compound & symmetry & system & observed & method & remark & enthalpy of formation [eV atom⁻¹] \\
\hline
LiCo$_6$P$_4$ & P$\bar{6}$m2 & - & - & rSCAN & doubtful: it includes the strain energy of another functional's geometry & -0.59 \\
PbZn$_4$S$_5$ & I$\bar{4}$m2 & - & - & PBEsol & doubtful: it includes the strain energy of another functional's geometry & -0.69 \\
Cu$_5$NiSn$_2$ & Pmm2 & - & - & LAK & doubtful: it includes the strain energy of another functional's geometry & 0.08 \\
CuBi2InSe5 & P3m1 & - & - & PBE+D3(BJ) & - & -0.33 \\
double perovskite Sr$_2$InTaO$_6$ & - & - & - & LAK & doubtful: it includes the strain energy of another functional's geometry & -3.07 \\
Nb$_2$WVO$_8$ & Cmm2 & - & - & LDA & doubtful: it includes the strain energy of another functional's geometry & -2.76 \\
InAgO & Cmme & - & - & PBEsol & - & -0.32 \\
W2Nb2SeTe7 & Pm & - & - & rev-vdW-DF2 & - & -0.31 \\
ThAl$_2$ & P6/mmm & - & formation enthalpy = -140 kJ/mol, or -0.485 eV/atom (298 K, direct synthesis calorimetry) & MACE-MPA-0 (machine-learned potential) & - & -0.45 \\
Pb$_3$HgSe$_4$ & R$\bar{3}$m & - & - & LDA & doubtful: it includes the strain energy of another functional's geometry & -0.37 \\
Al2NP & P-6m2 & - & - & PET-MAD-S 1.6+D3(BJ) (machine-learned potential) & - & -0.02 \\
Zr$_3$NbO$_8$ & R$\bar{3}$m & - & - & revPBE & - & -3.07 \\
HfZrTiN$_3$ & Imm2 & - & - & SevenNet-l3i5 (machine-learned potential) & - & -1.73 \\
TaNb$_3$C$_4$ & C2/m & - & - & PBE & - & -0.64 \\
Al7P2As5 & R3m & - & - & PET-OMat-S (machine-learned potential) & - & -0.52 \\
NaRhVO4 & Pnma & - & - & PBE+U & - & -1.92 \\
GaB$_3$N$_3$Sb & Pmm2 & - & - & PBE+D3(BJ) & - & 0.20 \\
InGaAl2Se6 & R3, no. 146 & - & - & PW91 & doubtful: it includes the strain energy of another functional's geometry & -0.64 \\
Fe2NiAu3 & Fd-3m & - & - & PBE & - & 0.07 \\
Cs$_2$TlFeF$_6$ & Fm$\bar{3}$m & - & - & PBE & - & -2.41 \\
SnSSe & - & sheet & - & PBE & - & -0.36 \\
MgZn$_5$O$_6$ & Cm & - & - & PBE+D3 & doubtful: it includes the strain energy of another functional's geometry & -1.73 \\
AuScSSe & Pmm2 & - & - & PBE+D3(BJ) & - & -1.02 \\
TaMoSe$_4$ & P$\bar{3}$m1 & - & - & LDA & doubtful: it includes the strain energy of another functional's geometry & -0.76 \\